DFT results

HSE06 run on BaCaTi₂O₆ [#38], Pb substitutional on Ba (Pb_Ba), 1 in 4 finished: calculated largest gap near EF = 3.745 eV, calculated highest occupied to lowest unoccupied eigenvalue gap = 3.745 eV
HSEsol run on LiBeAs [#129] finished: calculated largest gap near EF = 1.642 eV, calculated highest occupied to lowest unoccupied eigenvalue gap = 1.642 eV
PBEsol run on ordered Cd₀.₅Zn₀.₅S [#156], neutral vacant S site (Va_S) (next to 3 Cd and 1 Zn), 36-atom cell finished: calculated largest gap near EF = 1.835 eV, calculated highest occupied to lowest unoccupied eigenvalue gap = 1.835 eV
r2SCAN+D4 run on boehmite (HAlO₂) [#36] finished: calculated largest gap near EF = 6.058 eV, calculated highest occupied to lowest unoccupied eigenvalue gap = 6.058 eV
PBEsol run on Sr₂ScNbO₆ [#87] finished: calculated largest gap near EF = 2.925 eV, calculated highest occupied to lowest unoccupied eigenvalue gap = 2.925 eV
r2SCAN0 run on perovskite KTaO₃ finished: calculated largest gap near EF = 4.551 eV, calculated highest occupied to lowest unoccupied eigenvalue gap = 4.551 eV; vs experiment: band gap 3.4 eV
HSE06@PBE run on HfSSe [#11], Te substitutional on S (Te_S), 1 in 8 finished: calculated largest gap near EF = 1.361 eV, calculated highest occupied to lowest unoccupied eigenvalue gap = 1.361 eV
PBE run on ordered ZnS₀.₅Se₀.₅ [#115], under -0.8% of biaxial strain in the (001) plane finished: calculated largest gap near EF = 1.635 eV, calculated highest occupied to lowest unoccupied eigenvalue gap = 1.635 eV
LDA run on ScInGaN₃ [#44], neutral vacant Ga site (Va_Ga), under -2.4% of biaxial strain in the (001) plane ({001} on the underlying tetragonal axes), 30-atom cell finished: calculated largest gap near EF = 1.034 eV, calculated highest occupied to lowest unoccupied eigenvalue gap = 0.000 eV
PBE+D3(BJ) run on WMoS₂Se₂ [#187] finished: calculated largest gap near EF = 0.581 eV, calculated highest occupied to lowest unoccupied eigenvalue gap = 0.581 eV; vs experiment: WMoS2Se2 (alloy, P63/mmc): optical gap 1.74 eV (nanostructure, UV-Vis absorbance)
PBE run on WS₂, neutral vacant S site (Va_S) in a sheet, 36-atom cell finished: calculated largest gap near EF = 1.381 eV, calculated highest occupied to lowest unoccupied eigenvalue gap = 1.381 eV
PBE run on InGa₂Al₃N₆ [#8], neutral vacant Al site (Va_Al) (site 1 of 3), 36-atom cell finished: calculated largest gap near EF = 1.213 eV, calculated highest occupied to lowest unoccupied eigenvalue gap = 0.175 eV
PBE+D3 run on Ga5AlP2As4 [R3] finished: calculated largest gap near EF = 0.872 eV, calculated highest occupied to lowest unoccupied eigenvalue gap = 0.872 eV
PBEsol run on MgV₂O₆ [#12] finished: calculated largest gap near EF = 2.484 eV, calculated highest occupied to lowest unoccupied eigenvalue gap = 2.484 eV
PW91 run on ordered Hf₀.₇₅Zr₀.₂₅O₂ [#121], Bi substitutional on Hf (Bi_Hf) (site 1 of 2), 1 in 6 finished: calculated largest gap near EF = 3.119 eV, calculated highest occupied to lowest unoccupied eigenvalue gap = 0.000 eV
PBEsol run on Al3GaP4 [P-43m], neutral P vacancy, 32-atom cell finished: calculated largest gap near EF = 1.007 eV, calculated highest occupied to lowest unoccupied eigenvalue gap = 0.000 eV
PBE run on Tl₂PdCl₄ [#123], Zn substitutional on Tl (Zn_Tl), 1 in 8 finished: calculated largest gap near EF = 1.173 eV, calculated highest occupied to lowest unoccupied eigenvalue gap = 0.000 eV
r2SCAN run on ordered Si₀.₅Ge₀.₅ [#187] finished: calculated largest gap near EF = 0.552 eV, calculated highest occupied to lowest unoccupied eigenvalue gap = 0.552 eV; vs experiment: Si0.5Ge0.5 (alloy, amorphous): optical gap 1.43 eV (film, hydrogenated a-Si,Ge:H, about 50 at.% Ge, magnetron sputtered, Tauc plot)
r2SCAN+D3(BJ) run on ordered Ga₀.₂₅Al₀.₇₅As [#38] finished: calculated largest gap near EF = 1.569 eV, calculated highest occupied to lowest unoccupied eigenvalue gap = 1.569 eV; vs experiment: Ga0.25Al0.75As (alloy, F-43m): band gap 2.0 eV (300 K, indirect, Schottky barrier photoresponse)
HSE06+D3(BJ) run on Sn2SSe3 [P-3m1] finished: calculated largest gap near EF = 1.136 eV, calculated highest occupied to lowest unoccupied eigenvalue gap = 1.136 eV
HSE06@PBE run on ordered Ga₀.₅Al₀.₅Sb [#156] finished: calculated largest gap near EF = 0.920 eV, calculated highest occupied to lowest unoccupied eigenvalue gap = 0.920 eV
PBEsol run on In4GaAlP6 [P1] finished: calculated largest gap near EF = 0.963 eV, calculated highest occupied to lowest unoccupied eigenvalue gap = 0.963 eV
vdW-DF-C09 run on TiSiC₂ [#156] finished: calculated largest gap near EF = 0.684 eV, calculated highest occupied to lowest unoccupied eigenvalue gap = 0.684 eV
PBE+D3(BJ) run on Al₄TeSe₂S [#156], P substitutional on Se (P_Se) (site 2 of 2), 1 in 8 (remark: doubtful: the moment doesn't fit the electron count, so bands are partly filled on this k-mesh) finished: calculated largest gap near EF = 0.754 eV, calculated highest occupied to lowest unoccupied eigenvalue gap = 0.000 eV
PBE run on In₃AlP₂As₂ [#160] finished: calculated largest gap near EF = 0.282 eV, calculated highest occupied to lowest unoccupied eigenvalue gap = 0.282 eV
PBE+D3(BJ) run on ordered Ge₁.₅Si₁.₅N₄ [#5], neutral interstitial Si (Siᵢ), 28-atom cell finished: calculated largest gap near EF = 1.492 eV, calculated highest occupied to lowest unoccupied eigenvalue gap = 1.492 eV
r2SCAN run on Mg2ZnO3 [I4/mmm], Li substituting for Mg, under +1.6% of biaxial strain in the (001) plane, 25% Li (remark: doubtful: the cells may be in different spin or electronic states, so their differences needn't come from the stated change) finished: calculated largest gap near EF = 3.451 eV
PBE run on Si finished: calculated largest gap near EF = 0.614 eV, calculated highest occupied to lowest unoccupied eigenvalue gap = 0.614 eV; vs experiment: band gap 1.12 eV (diamond cubic, 300 K, absorptance spectroscopy with Tauc analysis)
LDA run on soda niter (NaNO₃) finished: calculated largest gap near EF = 2.810 eV, calculated highest occupied to lowest unoccupied eigenvalue gap = 2.810 eV
rSCAN run on AlP [#205], neutral vacant Al site (Va_Al), 32-atom cell finished: calculated largest gap near EF = 0.529 eV, calculated highest occupied to lowest unoccupied eigenvalue gap = 0.000 eV; vs experiment: undoped AlP (F-43m): band gap 2.45 eV (300 K, indirect absorption edge)
HSE06 run on ordered GaSe₀.₅S₀.₅ [#187] finished: calculated largest gap near EF = 2.098 eV, calculated highest occupied to lowest unoccupied eigenvalue gap = 2.098 eV
r2SCANh run on Pb₂ZrTiO₆ [#25] finished: calculated largest gap near EF = 3.495 eV, calculated highest occupied to lowest unoccupied eigenvalue gap = 3.495 eV